Simulation summary

ordered In0.5Ga0.5N in P3m1, No. 156, ε_[0001] = -1%, uniaxial by HSE06@PBE => theoretical energy gap 1.34 eV; vs experiment: In0.5Ga0.5N (alloy, wurtzite, P63mc): band gap = 1.75 eV (film, 295 K, optical absorption)
ordered W0.25Mo0.75SSe in Pm, No. 6, -3% (001) biaxial strain, out-of-plane dimension fixed by PBE+D3(BJ) => theoretical energy gap 0.77 eV
Li3SbNi2O6 in C2/m, No. 12, C2/m-type order, 67% pairs of dissimilar atoms by HSEsol => theoretical energy gap 4.00 eV
ordered Ge2.5Si0.5N4 in Pm, No. 6, +3.6% [010]/[001] shear strain by PBE => theoretical energy gap 2.26 eV
Na2Bi2O3Se in Imm2 by PBE => theoretical energy gap 1.62 eV
ScCu2InO4 in P-3m1, +2% biaxial strain in the (0001) plane, other dimensions held by PBEsol => theoretical energy gap 0.62 eV
cubic perovskite BaZrO3, ε_[111] = -1%, uniaxial by HSE06@PBE => theoretical energy gap 4.91 eV; vs experiment: unstrained BaZrO3 (Pm-3m): band gap = 4.93 eV (powder, diffuse reflectance)
ordered Sn0.5Ge0.5 in Cm, No. 8 by PBEsol => theoretical energy gap 0.00 eV